{"compound": "TiNb₁₂Se₂₅", "space_group": "Pm", "method": "r²SCAN+rVV10", "V/N [A^3/atom]": 26}
{"compound": "AlV₂O₄", "space_group": "R3m", "method": "DFT (r2SCAN)", "V/N [A^3/atom]": 10, "observed": "AlV2O4 (Fd-3m): volume 9.82 Å³/atom (diffraction)"}
{"compound": "La10Al2N5", "space_group": "P4/mmm", "method": "DFT (r2SCAN)", "V/N [A^3/atom]": 24}
{"compound": "Zr₄CoGa", "space_group": "P4/mcc", "method": "DFT (r2SCAN)", "V/N [A^3/atom]": 19}
{"compound": "Au₅Al₁₂Si", "space_group": "C2/m", "method": "DFT (r2SCAN)", "V/N [A^3/atom]": 18}
{"compound": "ZrNi₄Cd", "space_group": "F4̄3m", "method": "DFT (r2SCAN)", "V/N [A^3/atom]": 13}
{"compound": "CaPb₃Ru₄O₁₄", "space_group": "R3̄m", "method": "DFT (r2SCAN)", "V/N [A^3/atom]": 12}
{"compound": "CdP₂H", "space_group": "C222₁", "method": "DFT (r2SCAN)", "V/N [A^3/atom]": 20}
{"compound": "HgAsO3I", "space_group": "P-1", "method": "r²SCAN+rVV10", "V/N [A^3/atom]": 20}
{"compound": "Y₃ScTi₄O₁₄", "space_group": "C2/c", "method": "DFT (r2SCAN)", "V/N [A^3/atom]": 11}
{"compound": "Cu₄Be", "space_group": "I4/m", "method": "DFT (r2SCAN)", "V/N [A^3/atom]": 11}
{"compound": "TiTa₂Sb(PO₄)₆", "space_group": "R3", "method": "r²SCANh", "V/N [A^3/atom]": 14}
{"compound": "CaCoNiSi₂", "space_group": "I4̄m2", "method": "DFT (r2SCAN)", "V/N [A^3/atom]": 15}
{"compound": "H8Si9C4O15F6", "space_group": "P1", "method": "DFT (r2SCAN)", "V/N [A^3/atom]": 14}
{"compound": "orthorhombic SrSnO₃", "space_group": "Pnma", "method": "DFT (r2SCAN)", "V/N [A^3/atom]": 13, "observed": "volume 13.13 Å³/atom (diffraction)"}
{"compound": "Al₄AsP₃", "space_group": "P3m1", "method": "r²SCAN+rVV10", "V/N [A^3/atom]": 21}
{"compound": "CsRbTa₄O₁₀F₂", "space_group": "I4̄m2", "method": "DFT (r2SCAN)", "V/N [A^3/atom]": 16}
{"compound": "FeVO₄-II", "method": "hybrid DFT (HSE06)", "V/N [A^3/atom]": 12, "observed": "volume 11.86 Å³/atom (diffraction)"}
{"compound": "Yb₂Ta₆C₇", "space_group": "P3̄m1", "method": "DFT (r2SCAN)", "V/N [A^3/atom]": 13}
{"compound": "LiMg₂Cd₂AlTe₆", "space_group": "C2", "method": "HSE06+D3", "V/N [A^3/atom]": 31}
{"compound": "Li₄BiCu₃Sb₆S₁₄", "space_group": "P3", "method": "DFT (r2SCAN)", "V/N [A^3/atom]": 22}
{"compound": "Rb₂Zn₁₃Se₁₄", "space_group": "P4̄m2", "method": "r²SCAN+rVV10", "V/N [A^3/atom]": 23}
{"compound": "Ba₅Hf₃C₂O₁₀", "space_group": "Pmma", "method": "DFT (r2SCAN)", "V/N [A^3/atom]": 17}
{"compound": "SrAgAuSnS₄", "space_group": "I4̄", "method": "r²SCAN+rVV10", "V/N [A^3/atom]": 23}
{"compound": "TlSi₂₄As₈", "space_group": "P3̄m1", "method": "DFT (r2SCAN)", "V/N [A^3/atom]": 24}
{"compound": "Cu2MoO6", "space_group": "P42/mnm", "system": "no spin", "method": "r²SCAN+U", "V/N [A^3/atom]": 10}
{"compound": "CuGaSiTe₄", "space_group": "I4̄", "method": "hybrid DFT (HSE06)", "V/N [A^3/atom]": 30}
{"compound": "NdAgThTe4", "space_group": "P2/m", "method": "r²SCAN+rVV10", "V/N [A^3/atom]": 35}
{"compound": "massicot (PbO)", "method": "HSE06+D3", "V/N [A^3/atom]": 18, "observed": "volume 19.30 Å³/atom (diffraction)"}
{"compound": "K₃Y₂Sc₄Ni₄Bi₅Se₂", "space_group": "R3m", "method": "r²SCAN+rVV10", "V/N [A^3/atom]": 28}
{"compound": "Ca₇Bi₄Al₄O₇", "space_group": "C2/c", "method": "DFT (r2SCAN)", "V/N [A^3/atom]": 22}
{"compound": "Fe2AlB2", "space_group": "P4/mbm", "method": "DFT (r2SCAN)", "V/N [A^3/atom]": 9, "observed": "Fe2AlB2 (Cmmm): volume 9.28 Å³/atom (diffraction)"}